## Hg4SiGe3Te4 (P3m1), -1.5% (0001) biaxial strain
r2SCAN+SOC results
mean atomic volume: 27.1 Å³/atom

## Fe6SnPb5 (Imm2)
r2SCAN results
mean nearest-neighbour (NN) distance of lead for a coordination number of 6: 2.794 Å

## Al3P2As (I-4m2)
PBEsol results
direction-averaged hole mass mh (harmonic mean): 0.304 m₀
Voigt–Reuss–Hill shear modulus: 43.31 GPa
Young's modulus (Voigt–Reuss–Hill average): 110.5 GPa
elastic stiffness constant C11: 148.5 GPa
elastic stiffness constant C12: 35.29 GPa

## ordered Rb0.6Li0.4I (Immm)
AK13 results
direction-averaged hole mass mh (harmonic mean): 1.554 m₀

## La3AgN3 (P4/mmm)
PBEsol results
mean atomic volume: 18.0 Å³/atom

## Li6PO5I (F-43m)
r2SCAN+D3(BJ)-ATM results
computed band-gap energy: 6.18 eV

## CaCu2Sn (R-3m)
r2SCAN results
remark: doubtful
mean Fermi speed: 8.308 10⁵ m/s

## InAlPSb (Pmm2), at 3 GPa
PET-OMat-S (machine-learned potential) results
mean atomic volume: 26.6 Å³/atom

## SrPt3Al2 (P6/mmm)
r2SCAN results
cell length a: 5.675 Å
cell length c: 3.921 Å
D_calc: 11.04 g cm⁻³
⟨dNN⟩: 2.675 Å
observed: a = 5.663, c = 3.894 Å (293 K, diffraction)

## Cs2TeO4 (I-42m), on the lattice of Rb2TeO4
HSE06+BSE results
Eb^exc of the direct-exciton ground state: 2.745 eV
optical gap (lowest bright exciton): 3.316 eV

## Mo2SSeTe2 (R3m)
revPBE0 results
computed minimum direct band gap: 2.115 eV

## AlGa4N3O3 (Pmm2)
LDA results
mean atomic volume: 11.8 Å³/atom

## GaAl2N3 (Imm2)
PET-OMAD-S (machine-learned potential) results
mean atomic volume: 10.8 Å³/atom

## Cs2BaCl4 (I4/mmm)
HSE06 results
formation enthalpy: -2.33 eV per atom

## Sr3STe2 (P-3m1)
PBEsol results
electron effective mass: 0.36 m₀

## Ti2TaB6 (P6/mmm)
PBEsol results
intrinsic resistivity at 300 K: 4.9 uOhm cm

## CaMg2Ag4 (I4/mmm)
HSE06 results
formation enthalpy: -0.23 eV per atom

## CuTa2Sb3 (P-4m2)
r2SCAN results
frequency of the lowest Γ-point optical mode (negative values denote imaginary frequencies): 84.25 cm-1

## Cs2RbRhF6 (R-3), applied [11-20]–[0001] shear of +2.25%
PBEsol results
remark: without LO-TO splitting
highest Γ-point phonon frequency: 535 cm-1

## CdY2Ag (P4/mmm)
PET-MAD-S 1.6 (machine-learned potential) results
elastic stiffness constant C44: 36.97 GPa
Poisson's ratio (Voigt–Reuss–Hill average): 0.301
polycrystalline longitudinal elastic wave velocity vl: 3.933 km/s
transverse wave speed cT in a polycrystalline solid: 2.100 km/s
Debye characteristic temperature from elastic data: 239.0 K

## SrZnOTe (P6_3mc), +0.75% (10-10) biaxial strain
r2SCAN results
cell length c: 12.47 Å
D_calc: 5.199 g cm⁻³
⟨dNN⟩: 2.232 Å
shortest Sr–X distance (X in the first shell): 2.482 Å
maximum distance from Sr to its first-shell neighbors: 2.490 Å
out-of-plane strain normal to (10-10): -0.522 %

## Sr2O5I (C2)
SevenNet-0 (machine-learned potential) results
Voigt–Reuss–Hill shear modulus: 22.34 GPa
Young's modulus (Voigt–Reuss–Hill average): 59.50 GPa
Poisson's ratio (Voigt–Reuss–Hill average): 0.332
polycrystalline longitudinal elastic wave velocity vl: 4.584 km/s
transverse wave speed cT in a polycrystalline solid: 2.301 km/s
Debye characteristic temperature from elastic data: 289.0 K

## Ca3MgAg2 (P4/mmm)
HSE06 results
remark: without LO-TO splitting
highest Γ-point phonon frequency: 192 cm-1

## Pt2RhCu5 (I4/mmm)
LDA results
computed band-gap energy: 0.00 eV